Simulation summary

Compound & Space group & Case & Method & Remark & Result & experiment \\
\hline
ordered In$_{0.6}$Al$_{0.4}$P$_{0.2}$Sb$_{0.8}$ & R3m, #160 & - & PET-MAD-S 1.6 (machine-learned potential) & - & lowest optical phonon at the zone centre (negative if imaginary) 27.54 cm⁻¹ & - \\
CdZnS2 & P-4m2 & +1% biaxial strain in the (110) plane & DFT-PBE & - & lowest optical phonon at the zone centre (negative if imaginary) 68.62 cm⁻¹ & - \\
AlGa$_2$N$_3$ & I$\bar{4}$m2, #119 & - & DFT-PBEsol & - & lowest optical phonon at the zone centre (negative if imaginary) 173.3 cm⁻¹; mean electronic relative permittivity 5.404; long-wavelength refractive index (mean over directions) 2.325; birefringence (extraordinary less ordinary index) -0.008 & - \\
ordered ZnS$_{0.5}$Te$_{0.5}$ & R3m, #160 & - & DFT-PBEsol & - & lowest optical phonon at the zone centre (negative if imaginary) 54.81 cm⁻¹ & - \\
MnCr$_2$Sb$_3$ & P$\bar{3}$m1, #164 & - & SevenNet-0 (machine-learned potential) & - & lowest optical phonon at the zone centre (negative if imaginary) 53.92 cm⁻¹ & - \\
PtSe2 & - & sheet & GFN1-xTB (tight binding) & - & lowest optical phonon at the zone centre (negative if imaginary) 145.5 cm⁻¹ & - \\
Pb3Hg3Zn2Se8 & Cmm2 & - & DFT-PBEsol & - & lowest optical phonon at the zone centre (negative if imaginary) -25.54 cm⁻¹ & - \\
cubic perovskite RbZnF3 & Pm-3m & - & DFT-r2SCAN & - & lowest optical phonon at the zone centre (negative if imaginary) 124.4 cm⁻¹; mean electronic relative permittivity 2.397; long-wavelength refractive index (mean over directions) 1.548; birefringence (extraordinary less ordinary index) 0.000 & refractive index = 1.508 (powder, at 589 nm, grain immersion) \\
CuPt-ordered In$_{0.5}$Ga$_{0.5}$Sb & - & ε$_{biax}$ = -2% in the (0001) plane & PET-OMat-S (machine-learned potential) & - & lowest optical phonon at the zone centre (negative if imaginary) 32.22 cm⁻¹ & - \\
wurtzite cadmium(II) telluride & - & ε$_{biax}$ = +1.6% in the (0001) plane & DFT-PBE & - & lowest optical phonon at the zone centre (negative if imaginary) 27.77 cm⁻¹ & - \\
MgZnO2 & P4/mmm & - & LDA+U & - & lowest optical phonon at the zone centre (negative if imaginary) 191.6 cm⁻¹ & - \\
BN & Fmm2 & at 3 GPa & rev-vdW-DF2 & - & lowest optical phonon at the zone centre (negative if imaginary) 730.5 cm⁻¹ & - \\
SnGeO4 & Cmmm & +4.5% uniaxial strain along [100], other dimensions held & rigid-ion Morse (force field) & - & lowest optical phonon at the zone centre (negative if imaginary) 169.2 cm⁻¹ & - \\
C11b Ni$_2$Ta & - & under 5 GPa pressure & EAM (force field) & doubtful: it relaxed to a cell whose proportions differ from the given one's by over 8% & lowest optical phonon at the zone centre (negative if imaginary) 179.7 cm⁻¹ & - \\
beta-tin elemental silicon & - & uniaxial strain ε = -1.2% along [110] & DFT-PBE & - & lowest optical phonon at the zone centre (negative if imaginary) 142.5 cm⁻¹ & - \\
α-quartz SiO2 & P3221 & -2.4% uniaxial strain along [0001] & DFT-PBE & - & lowest optical phonon at the zone centre (negative if imaginary) 115.7 cm⁻¹; mean electronic relative permittivity 2.440 & unstrained SiO2 (α-quartz, P3121): electronic permittivity = 2.4 \\
wurtzite CdSe & P63mc & -0.75% biaxial strain in the (0001) plane & Stillinger-Weber (force field) & - & lowest optical phonon at the zone centre (negative if imaginary) 73.99 cm⁻¹ & - \\
Sn2GeSi & P-4m2 & -1.5% biaxial strain in the (001) plane & DFT-PBEsol & - & lowest optical phonon at the zone centre (negative if imaginary) 56.98 cm⁻¹ & - \\
ordered CdS$_{0.25}$Se$_{0.5}$Te$_{0.25}$ & P3m1, #156 & - & DFT-PBEsol & - & lowest optical phonon at the zone centre (negative if imaginary) 18.66 cm⁻¹ & - \\
dicobalt silicide & Fm$\bar{3}$m, #225 & - & DFT-PBE & - & lowest optical phonon at the zone centre (negative if imaginary) 235.8 cm⁻¹ & - \\
Ga$_3$P$_2$As & P3m1, #156 & - & GFN1-xTB (tight binding) & - & lowest optical phonon at the zone centre (negative if imaginary) 53.74 cm⁻¹ & - \\
zinc-blende gallium mononitride & F$\bar{4}$3m, #216 & (001) in-plane biaxial strain of +3%, no out-of-plane cell relaxation & DFT-r2SCAN & - & lowest optical phonon at the zone centre (negative if imaginary) 495.0 cm⁻¹; mean electronic relative permittivity 5.846 & unstrained GaN (zinc blende, F-43m): electronic permittivity = 5.35 (single crystal, 300 K) \\
ordered InP$_{0.25}$As$_{0.75}$ & P$\bar{4}$3m, #215 & uniaxial strain ε = -0.8% along [111] & PET-OMAD-S (machine-learned potential) & - & lowest optical phonon at the zone centre (negative if imaginary) 50.79 cm⁻¹ & - \\
PtSr$_2$SO$_6$ & I4/m, #87 & - & MACE-MPA-0 (machine-learned potential) & - & lowest optical phonon at the zone centre (negative if imaginary) -69.39 cm⁻¹ & - \\
GeSi$_2$ & C2/m, #12 & ε$_{biax}$ = -3% in the (001) plane & GFN1-xTB (tight binding) & - & lowest optical phonon at the zone centre (negative if imaginary) 79.93 cm⁻¹ & - \\
AlGaInP$_3$ & P3m1, #156 & [1$\bar{1}$00] axis strained by -2.25%, remaining dimensions unchanged & DFT-PBE & - & lowest optical phonon at the zone centre (negative if imaginary) 57.74 cm⁻¹ & - \\
ZrCdO$_2$Se & P4/mmm, #123 & - & PET-OMat-S (machine-learned potential) & - & lowest optical phonon at the zone centre (negative if imaginary) -242.9 cm⁻¹ & - \\
GaCu$_2$ScO$_4$ & P$\bar{3}$m1, #164 & under 6 GPa pressure & DFT-PBEsol & - & lowest optical phonon at the zone centre (negative if imaginary) 39.73 cm⁻¹; mean electronic relative permittivity 6.155; long-wavelength refractive index (mean over directions) 2.481 & - \\
BiTh$_2$N$_2$ & I4/mmm, #139 & under 1 GPa pressure & DFT-r2SCAN & - & lowest optical phonon at the zone centre (negative if imaginary) 54.63 cm⁻¹ & - \\
ordered Cd$_{0.4}$Zn$_{0.6}$Te & R3m, #160 & - & Stillinger-Weber (force field) & - & lowest optical phonon at the zone centre (negative if imaginary) 28.63 cm⁻¹ & - \\
pyrite iron diselenide & - & - & DFT-PBEsol & - & lowest optical phonon at the zone centre (negative if imaginary) 144.1 cm⁻¹ & - \\
In4N2PSb & Cm & - & PET-OMat-S (machine-learned potential) & - & lowest optical phonon at the zone centre (negative if imaginary) 35.25 cm⁻¹ & - \\